cubic SrSnO3 (Pm-3m)
functional: r2SCAN meta-GGA
volume: 13.5 Å³/atom
experiment: SrSnO3 (Pnma): volume = 13.07 Å³/atom (diffraction)

PtFe (Pm$\bar{3}$m), fixed FeCo cell
functional: PET-OMat-S (machine-learned potential)
remark: without LO-TO splitting
top optical phonon: 305 cm-1

NbTa$_{3}$O$_{10}$ (Cm), +0.75% (100) biaxial strain
functional: DFT (PBEsol)
longest distance from Nb to its first shell of neighbours: 2.251 Å
strain normal to the (100) plane: -0.675 %

NaLaRu2O6 (P4/mmm)
functional: MACE-MPA-0 (machine-learned potential)
remark: without LO-TO splitting
top optical phonon: 723 cm-1

SbSBr (Pnma)
functional: HSE06@PBE
calculated band gap: 2.28 eV
experiment: optical gap = 2.22 eV (optical absorption)

Ga$_{3}$PAs$_{2}$ (Imm2)
functional: DFT-LDA
calculated band gap: 0.83 eV

β′-ZnAg (Pm$\bar{3}$m)
functional: DFT-LDA
remark: doubtful
mean Fermi velocity: 14.27 10⁵ m/s

LiReSbBi (I4/mmm)
functional: DFT (PBE)
remark: doubtful: it includes the strain energy of another functional's geometry
energy of formation: 0.32 eV/atom

AgNbO3 (Fd-3m)
functional: DFT (PBE)
calculated smallest direct gap: 1.554 eV
experiment: AgNbO3 (Pbcm): band gap = 2.8 eV (polycrystal, UV-vis absorption)

Au3As (Pm-3m)
functional: SCAN
remark: doubtful
mean Fermi velocity: 9.170 10⁵ m/s

RuFe (Pm-3m)
functional: DFT (PBE)
remark: without LO-TO splitting
top optical phonon: 190 cm-1

WSnNa$_{6}$O$_{8}$ (P2)
functional: HSE06 hybrid DFT
calculated smallest direct gap: 4.165 eV

V$_{2}$Ti$_{3}$MoN$_{6}$ (Pmm2)
functional: GFN1-xTB (tight binding)
remark: doubtful: it relaxed to a cell whose proportions differ from the given one's by over 8%
lowest optical phonon at the zone centre (negative if imaginary): 10.38 cm⁻¹

ReMo$_{3}$S$_{8}$ (Imm2), -1.5% (010) biaxial strain
functional: PBE+D3(BJ)
longest distance from Re to its first shell of neighbours: 2.399 Å
strain normal to the (010) plane: 0.667 %

Cd2Zn2S3Se (R3m), +1.5% uniaxial strain along [0001]
functional: SevenNet-0+D3(BJ) (machine-learned potential)
volume: 23.1 Å³/atom

Hf$_{3}$Si$_{3}$N$_{8}$ (Pm)
functional: PET-MAD-S 1.6 (machine-learned potential)
energy of formation: -1.37 eV/atom

Cr3Si (Fm-3m)
functional: SevenNet-l3i5 (machine-learned potential)
shear modulus (Hill average): 55.14 GPa
Young's modulus (Hill average): 152.7 GPa
elastic constant C11: 257.2 GPa
elastic constant C12: 201.5 GPa
elastic constant C44: 86.90 GPa
Poisson's ratio (Hill average): 0.384
experiment: Cr3Si (Pm-3n): shear modulus = 137 GPa, Young's modulus = 351 GPa, Poisson's ratio = 0.286

BiNaRb$_{2}$F$_{6}$ (P4/mmm)
functional: PBE+D4
energy of formation: -2.59 eV/atom

WO$_{3}$ (Pm$\bar{3}$m), -3% axial strain in the [110] direction
functional: vdW-DF-C09
remark: doubtful
mean electron mass: 0.22 m_e
experiment: unstrained WO3 (P21/c): electron mass = 0.9 m_e (298 K, approximate value)

BeZrSi (P6$_{3}$/mmc), +1.5% (10$\bar{1}$0) biaxial strain
functional: DFT (PBEsol)
remark: without LO-TO splitting
top optical phonon: 672 cm-1

zinc-blende MgS, +1.5% axial strain in the [111] direction
functional: PBE+D3(BJ)
remark: doubtful: the differences between the cells may be largely numerical noise or rounding
lowest optical phonon at the zone centre (negative if imaginary): 341.1 cm⁻¹

HgCd$_{2}$BeTe$_{4}$ (Pm)
functional: HSE06@PBE
calculated smallest direct gap: 1.272 eV

Ni$_{7}$PdGe$_{4}$Si$_{4}$ (Pm), uniaxial strain ∥ [001]: +1.6%, transverse dimensions constant
functional: r2SCAN meta-GGA
density of states within about 0.4 eV of the Fermi level: 0.302 states/eV per atom
energy relative to the unstrained cell: 2.220 meV/atom
uniaxial stress, positive in tension: 3.271 GPa

V$_{2}$STe$_{2}$ (P$\bar{6}$m2), [1$\bar{1}$00], [11$\bar{2}$0] shear strain component = +3.6%
functional: DFT (PBEsol)
net moment: 0.25 μB/atom